Calculated properties

Compound  Symmetry  Functional  Remark  Result  experimental value
Ni₃S₂  R32, #155  r2SCAN+rVV10  -  lattice constant a 5.657 Å; lattice constant c 7.024 Å  a = 5.748, c = 7.124 Å (X-ray powder diffraction with internal standard)
O₃SrZr  Pnma, #62  r2SCAN0  -  lattice constant a 5.809 Å; lattice constant b 8.171 Å; lattice constant c 5.768 Å  a = 5.804, b = 8.213, c = 5.808 Å (powder X-ray diffraction, on the paper's own axes)
LuNiSi₃  Cmmm, #65  r2SCAN+D3  -  lattice constant a 3.857 Å; lattice constant b 20.672 Å; lattice constant c 3.856 Å  -
GdRh2Si2  I4/mmm  r2SCAN+D3  -  lattice constant a 4.029 Å; lattice constant c 9.963 Å  a = 4.042, c = 9.986 Å (ThCr2Si2-type tetragonal, powder X-ray diffraction)
Ce₆S₁₇Si₄  P1̄, #2  revPBE+D3  -  lattice constant a 8.810 Å; lattice constant b 9.855 Å; lattice constant c 14.077 Å; cell angle α 82.01 degrees; cell angle β 87.13 degrees; cell angle γ 89.79 degrees  -
Fe₃Si  Fm3̄m, #225  OFR2  -  lattice constant a 5.541 Å  a = 5.655 Å (BiF3 type (D03))
Heusler GaMn₂V  -  BLYP  -  lattice constant a 5.890 Å  a = 5.895 Å (polycrystal, 295 K, neutron diffraction)
Br₉Rb₃Sb₂  P3̄m1, #164  r²SCAN  -  lattice constant a 7.867 Å; lattice constant c 9.695 Å  a = 7.939, c = 9.718 Å (diffraction)
CaMn2O4  Pbcm  vdW-DF-cx  -  lattice constant a 3.156 Å; lattice constant b 9.842 Å; lattice constant c 9.638 Å  a = 3.147, b = 9.953, c = 9.672 Å (20 K, diffraction, on the paper's own axes)
InNd₄S₉Sb  P4₃2₁2, #96  LDA  -  lattice constant a 9.935 Å; lattice constant c 27.494 Å  a = 10.072, c = 27.829 Å (293 K, diffraction)
CdI₆Tl₄  P4/mnc, #128  vdW-DF2  -  lattice constant a 9.755 Å; lattice constant c 9.968 Å  a = 9.231, c = 9.595 Å (293 K, diffraction)
B₅CdK₃O₁₀  P2₁/c, #14  LDA  it relaxed far from the starting structure  lattice constant a 7.323 Å; lattice constant b 18.386 Å; lattice constant c 8.264 Å; cell angle β 120.21 degrees  -
sulvanite Cu₃S₄V  -  optB88-vdW  -  lattice constant a 5.402 Å  a = 5.37 Å (cubic, primitive cell)
Ga₄GePb₄S₁₂  P4̄2₁c, #114  vdW-DF-cx  -  lattice constant a 12.687 Å; lattice constant c 6.027 Å  a = 12.673, c = 6.128 Å (tetragonal)
Fe2P-type GePt₂  -  GGA-PBEsol  -  lattice constant a 6.751 Å; lattice constant c 3.471 Å  a = 6.683, c = 3.527 Å (Fe2P type)
B₈Na₂O₁₃  P2₁/c, #14  r2SCAN+rVV10  -  lattice constant a 8.279 Å; lattice constant b 17.653 Å; lattice constant c 6.453 Å; cell angle β 99.03 degrees  -